First-principles data

At the r2SCAN level, the neutral Ga_In defect in indium gallium telluride InGaTe3 (space group P1) (supercell size: 30 atoms) shows an average displacement of first-nearest-neighbor atoms away from the defect site of -0.160 angstrom and a maximum atomic displacement in the host lattice of 0.207 angstrom.

According to r2SCAN, the (110) surface of rock-salt TmAs (space group Fm-3m) (6.1 Å film) has a calculated VBM–CBM gap of 0.0 eV.

At the r2SCAN level, a neutral Sc-on-Pd antisite (13-fold site) in ScPd6Sn2 (space group P-62m) (27-atom cell) shows an electronic density of states near the Fermi level (within about 0.4 eV) of 0.309 states/eV per atom.

At the HSE06 level, the (110) surface of WCr4 (space group I4/m) (4.6 Å film) shows a calculated VBM–CBM gap of 0.0 eV.

According to MACE-MPA-0 (machine-learned potential), the Ta_Nb defect (site 1 of 2) in hafnium niobium carbide HfNb3C4 (space group Cmmm) (site fraction 1/12) has an energy of substitution of -0.3 eV.

At the HSE06 level, the (101) surface plane of BaMgAu intermetallic (space group P4/nmm) (11.9 Å thick film) (remark: doubtful: it includes the strain energy of another functional's geometry) shows a surface formation energy of 0.6 J/m².

At the HSE06 level, Mn9Si2Ge (space group P-3m1) (remark: doubtful) shows an enthalpy of mixing ΔH_mix from the Pm-3m end members Mn3Ge and Mn3Si of 1.064 meV per atom.

At the HSEsol level, a neutral Ta vacancy (site 3 of 3) in Hf2Ta3Mo3C8 (space group P1) (32-atom cell) (remark: doubtful: the cells may differ in a second way, such as a distortion that only some of them made, so their differences needn't come from the stated change) shows an electronic density of states near the Fermi level (within about 0.4 eV) of 0.186 states/eV per atom.

According to HSE12, the (10-10) surface plane of MnCu4In intermetallic (space group P63mc) (8.4 Å thick film) has a calculated VBM–CBM gap of 0.0 eV.

According to PBEsol, the neutral Va_Pd defect (site 2 of 5) in MgZr3Pd12 intermetallic (space group P4/mmm) (supercell size: 32 atoms) has an electronic density of states near the Fermi level (within about 0.4 eV) of 0.397 states/eV per atom.

At the PBEsol level, Au3AgZn4 intermetallic (space group R-3m) shows a ΔH_f of -0.2 eV per atom.

According to LDA, the neutral Va_Al defect (site 2 of 3) in In3Al3N4P2 (space group P1) (supercell size: 24 atoms) (remark: doubtful: the moment doesn't fit the electron count, so bands are partly filled on this k-mesh) has a net μ_spin per cell of 0.892 μ_B and a maximum spin magnetic moment on a single atom of 0.459 μ_B.

According to PBEsol+U, ordered Mg0.5Zn0.5O (space group P4/nmm) has a calculated VBM–CBM gap of 2.8 eV. In the lab, Mg0.5Zn0.5O (alloy) shows a band gap of 4.5 eV (film).

According to r2SCAN, ordered FeSi0.75Ge1.25 (space group C2) has a V/N of 16 Å^3/atom.

At the rev-vdW-DF2 level, Y substituting for Ca (site 1 of 2) in Ca2InGaN2 (space group P4mm) (1 in 8) (remark: doubtful: it includes the strain energy of another functional's geometry) shows an energy of substitution of -1.6 eV.

At the HSE06 level, the (100) surface of TiCo (space group Pnma) (7.8 Å film) shows a calculated VBM–CBM gap of 0.0 eV. Experimentally, bulk TiCo (Pm-3m) has a band gap of 0 eV (a metal, no gap).

According to HSE06, a neutral La vacancy (site 2 of 3) in La6OsI10 (space group P-1) (34-atom cell, from the pure elements) has a formation energy of 2.6 eV.

At the r²SCAN+SOC level, the neutral Va_Mg defect in Ca3MgAg2 intermetallic (space group P4/mmm) (24-atom cell, μ_i = μ_i(pure element)) (remark: doubtful: it includes the strain energy of another functional's geometry) shows a formation energy of 0.8 eV.

According to HISS, Tl2InBiBr6 (space group R3) has a calculated width of the largest electronic gap close to E_F of 2.448 eV and a calculated energy gap between occupied and unoccupied states of 2.448 eV.

At the PBEsol level, Fe2Co5Ni4Pd intermetallic (space group C2/m) shows a net magnetization of 1.4 μ_B/atom.

At the rMS-RPBEl level, the (110) surface plane of RhCo2Ni intermetallic (space group P4mm) (3.6 Å thick film) shows an electronic density of states near the Fermi level (within about 0.2 eV) of 0.983 states/eV per atom, a DOS spin polarization near E_F of -54.45 % and a maximum spin magnetic moment on a single atom of 2.031 μ_B.

At the r2SCAN level, the (110) surface plane of thallium lead selenide Tl2Pb2Se3 (space group C2/m) (12.4 Å thick film) shows an electron affinity χ of 3.5 eV.

At the PBEsol level, a (100) slab of scandium iron silicide ScFeSi (roughly 10 angstroms thick, using the ordered phase's crystallographic axes) shows a cell parameter a of 3.837 angstrom, a b-axis lattice constant of 12.32 angstrom, a mean nearest-neighbor separation of 2.414 angstrom and a height difference Δz between the highest and lowest atoms of 7.689 angstrom.

At the r²SCAN+D3(BJ) level, the neutral Va_Cu defect (next to 7 Ag and 5 Cu) in Ag6Cu5Al intermetallic (space group Amm2) (supercell size: 36 atoms) shows an electronic density of states near the Fermi level (within about 0.4 eV) of 0.295 states/eV per atom.

According to PBEsol, the neutral O_i defect in magnesium manganese oxide MgMnO2 (space group P21/m) (supercell size: 32 atoms) has a net μ_spin per cell of 0.001 μ_B and a maximum spin magnetic moment on a single atom of 4.287 μ_B.

At the WC level, the (010) surface plane of AgCuAl intermetallic (space group P21/m) (11.0 Å thick film) shows an electronic density of states near the Fermi level (within about 0.2 eV) of 0.259 states/eV per atom.

According to PET-OMat-S (machine-learned potential), MoFe4 intermetallic (space group I4/mmm) has a ΔH_f of 0.0 eV per atom.

At the DD-r²SCANH level, the neutral Li_i defect in LiInP2O7 (space group P21) (supercell size: 44 atoms) shows a calculated width of the largest electronic gap close to E_F of 4.345 eV, a calculated energy gap between occupied and unoccupied states of 3.493 eV, a net μ_spin per cell of 1 μ_B and a maximum spin magnetic moment on a single atom of 0.262 μ_B.

According to HISS, the (100) surface of BaZnBiSb (space group I4/mmm) (4.5 Å film) has a calculated VBM–CBM gap of 0.8 eV.

According to r2SCAN, kyanite (Al2SiO5) (space group P-1) has a cell parameter a of 5.572 angstrom, a b-axis lattice constant of 7.126 angstrom and a cell length c of 7.851 angstrom. Experiment gives Al2SiO5 (P-1) a = 7.12, b = 7.848, c = 5.574 Å (single crystal, single-crystal X-ray diffraction, on the paper's own axes).

According to LDA+U, the (010) surface plane of manganese zinc fluoride MnZnF4 (space group P21/c) (7.2 Å thick film) (remark: not the ground state) has a net magnetization of 0.8 μ_B/atom.

At the r²SCAN+D3(BJ) level, a neutral Hf-on-Sn antisite in HfSnPtS6 (space group P3m1) (36-atom cell, from the pure elements) shows a formation energy of -3.3 eV.